NaAgP4Bi2Se12 (P1) by DFT (PBE) => cell volume per atom 28 Å^3/atom
ordered Ge0.25Si0.75 (P3m1), neutral germanium-on-silicon antisite defect (next to 1 Ge and 3 Si), biaxially strained by -1.5% in the (0001) plane, supercell of 36 atoms, silicon-rich by DFT (r2SCAN) (remark: doubtful: it includes the strain energy of another functional's geometry) => ΔE_f -0.1 eV
rock-salt PbSe (Fm-3m), (110) surface, 6.4 Å film by DFT (r2SCAN) (remark: doubtful: it includes the strain energy of another functional's geometry) => surface energy 0.6 J/m^2
(111) Cu2Co surface (Fm-3m), d_slab = 16.0 Å by MEAM (force field) (remark: doubtful: the cells may differ in a second way, such as a distortion that only some of them made, so their differences needn't come from the stated change) => surface energy 0.3 J/m^2
Ni5PtFeMn (Immm), cobalt on the platinum site, sublattice concentration 1/4 by DFT (PBEsol) => mean density of states in a window of roughly ±0.4 eV centred on E_F 0.877 states/eV per atom, spin polarization near the Fermi level -21.26 %, net μ_spin per cell 38.73 μ_B, largest single-site spin moment (m_max) 3.118 μ_B
ordered InP0.6Sb0.4 (Cm) by DFT (r2SCAN) (remark: doubtful: the gap is so narrow that the bands may be inverted) => directionally averaged hole effective mass (harmonic mean) 0.061 m0
MoTaSe4 (Cm), 2D form, 2L by rVV10 => work function φ 5.6 eV
GaAl4As3Sb2 (R3m), (11-20) surface, 4.2 Å film by DFT (LDA) => electron affinity (EA) 3.8 eV
ordered Ge0.0625Si0.9375 (Cm), neutral silicon vacancy (site 14 of 15), supercell of 48 atoms by DFT (r2SCAN) (remark: doubtful: the moment doesn't fit the electron count, so bands are partly filled on this k-mesh) => net μ_spin per cell 1 μ_B, largest single-site spin moment (m_max) 0.217 μ_B
AgP2BiSe6, neutral P-on-Se antisite (3-fold site) in a sheet, 30-atom cell by DFT (PBE) => work function φ 5.4 eV
(100) ordered PbS0.5Se0.5 surface (Pmn21), d_slab = 4.3 Å by HSEsol => calculated bandgap 2.2 eV; vs lab value: bulk PbS0.5Se0.5 (alloy, Fm-3m): band gap = 0.33 eV (300 K)
gray tin (Sn), neutral vacancy, 32-atom supercell, referenced to the pure elements by DFT (r2SCAN) (remark: doubtful: it includes the strain energy of another functional's geometry) => ΔE_f 2.3 eV; vs lab value: Sn (I41/amd): vacancy formation energy = 0.51 eV (single-vacancy assignment uncertain)
(101) L10 FeNi surface (P4/mmm), d_slab = 8.2 Å by DFT (PBE) => surface energy 2.1 J/m^2
Mg3CoSi2O8 (Pmc21) by SevenNet-0 (machine-learned potential) => Θ_D (elastic) 594.6 K
ZrTiSi2 (Pmn21), (010) surface, 20.3 Å film by DFT (r2SCAN) => mean density of states in a window of roughly ±0.2 eV centred on E_F 0.429 states/eV per atom
ordered AlSe0.5S0.5 (P63mc) by PBEsol+D3(BJ) => CBM effective mass 0.46 m0
PtNiSi2 (Pmc21), (010) surface, 5.9 Å film by DFT (PBE) => work function φ 4.7 eV
InN by PW91 => calculated ε(lowest unoccupied) − ε(highest occupied) 0.000 eV
ordered Zr0.5Ti0.5H (Pmmm), neutral zirconium vacancy, supercell of 32 atoms by DFT (PBEsol) => mean density of states in a window of roughly ±0.4 eV centred on E_F 0.617 states/eV per atom
V3MoO8 (Cm) by hybrid DFT (HSE06) => magnetic moment per atom 0.4 Bohr magnetons per atom
LaRu2P2 (I4/mmm), (101) surface, 11.3 Å film by DFT (PBEsol) => calculated bandgap 0.0 eV; vs lab value: bulk LaRu2P2 (I4/mmm): band gap = 0 eV (a metal, no gap)
YAl2N3 (P-3m1) by DFT (r2SCAN) => calculated widest gap in the density of states around E_F 1.051 eV, calculated ε(lowest unoccupied) − ε(highest occupied) 1.051 eV
(100) InSc2YN4 surface (I4/mmm), d_slab = 7.0 Å by RPBE => electron affinity (EA) 2.3 eV
fluorite CaF2, neutral fluorine self-interstitial, supercell of 24 atoms by DFT (PBEsol) => largest host-atom relaxation distance 0.083 Å